Calculated properties

When GdRu2 (space group P63/mmc) is calculated with BLYP, the net moment is 2.26 μB per atom. As measured, it has a saturation moment per atom of 2.12 μB (C14).

When V5Ge3 (space group I4/mcm) is calculated with vdW-DF2, the net moment is 0.00 μB per atom.

When tetragonal Ge2MnNa2Se6 (space group I4/mcm, #140) is calculated with vdW-DF2 (remark: in its own antiferromagnetic order), the net moment is 0.00 μB per atom.

When haydeeite (Cl2Cu3H6MgO6) is calculated with rVV10, the net moment is 0.06 μB per atom.

When Co3Sn2S2 (space group R-3m) is calculated with vdW-DF-cx, the net moment is 0.14 μB per atom. As measured, it has a saturation moment per atom of 0.1412 μB (single crystal, 50 K, saturation magnetisation from M-H loop).

We ran OFR2 on ZrIr (space group Pm-3m) and found that its net moment is 0.00 μB per atom.

When β-BMn is calculated with HSE06, the net moment is 1.57 μB per atom. As measured, it has a saturation moment per atom of 0.96 μB (0 K).

When cubic La3Se4 (space group I-43d, #220) is calculated with PBE0, the net moment is 0.00 μB per atom.

We ran PBE+D3 on LiGdF4 (space group I41/a) (remark: in its own antiferromagnetic order) and found that its net moment is 0.00 μB per atom.

When A15 Nb3Pb is calculated with OFR2, the net moment is 0.00 μB per atom.

When cubic Mo3Sb7 (space group Im-3m, #229) is calculated with LAK, the net moment is 0.19 μB per atom.

When hexagonal Br3CsMn (space group P63/mmc, #194) is calculated with HSE06+D3 (remark: in its own antiferromagnetic order), the net moment is 0.00 μB per atom.

We ran HSE06 on TlCr5Se8 (space group C2/m) and found that its net moment is 1.07 μB per atom.

We ran r²SCAN+D3 on CeRu4Sb12 (space group Im-3) (remark: in its own antiferromagnetic order) and found that its net moment is 0.00 μB per atom.

We ran r²SCAN on L12 FePd3 and found that its net moment is 1.11 μB per atom. Measurements on it find a saturation moment per atom of 1.147 μB (experimental moment per unit cell).

When B1 CrN is calculated with r²SCAN+D3 (remark: in its own antiferromagnetic order), the net moment is 0.00 μB per atom.

When triclinic K2Mn(SO4)2·2H2O (space group P-1, #2) is calculated with rVV10 (remark: in its own antiferromagnetic order), the net moment is 0.00 μB per atom.

We ran OFR2 on orthorhombic I2Mo (space group Cmce, #64) and found that its net moment is 0.00 μB per atom.

When cubic Cr2HgS4 (space group Fd-3m, #227) is calculated with LDA (remark: in its own antiferromagnetic order), the net moment is 0.00 μB per atom. Experiment gives it a saturation moment per atom of 0.764 μB (spinel).

When orthorhombic Au2V (space group Cmcm, #63) is calculated with AM05 (remark: in its own antiferromagnetic order), the net moment is 0.00 μB per atom.

We ran r²SCAN+D4 on rhombohedral Ba3Cr2O8 (space group R-3m, #166) (remark: in its own antiferromagnetic order) and found that its net moment is 0.00 μB per atom.

We ran r²SCAN on HfMo2 (space group Fd-3m) and found that its net moment is 0.00 μB per atom.

We ran vdW-DF2 on rutile FeF2 (space group P42/mnm) (remark: in its own antiferromagnetic order) and found that its net moment is 0.00 μB per atom. As measured, FeF2 (amorphous) has a saturation moment per atom of 1.3 μB (film, approximate; saturated at high field, below 21 K, magnetization).

When cubic Cu2NiSn (space group Fm-3m, #225) is calculated with OFR2, the net moment is 0.00 μB per atom.

We ran MS2 on Ni2VGa (space group Fm-3m) and found that its net moment is 0.00 μB per atom.

When alpha-MnMoO4 (space group C2/m, #12) is calculated with r²SCAN+U (remark: in its own antiferromagnetic order), the net moment is 0.00 μB per atom.

When rock salt OU is calculated with PBEsol, the net moment is 0.89 μB per atom.

When CrP4 (space group C2/c) is calculated with r²SCAN+rVV10 (remark: in its own antiferromagnetic order), the net moment is 0.00 μB per atom.

When L21 InPd2Ti is calculated with LDA, the net moment is 0.00 μB per atom.

We ran rVV10 on AlCTi2 MAX phase and found that its net moment is 0.00 μB per atom.

When cementite (CFe3) (space group Pnma, #62) is calculated with vdW-DF3-opt2, the net moment is 1.31 μB per atom. Experiment gives CFe3 (Pnma) a saturation moment per atom of 1.2 μB (cementite, 291 K, average per Fe atom at 18 C).

When beta-pyrochlore CsO6Os2 is calculated with revPBE+D3, the net moment is 0.00 μB per atom.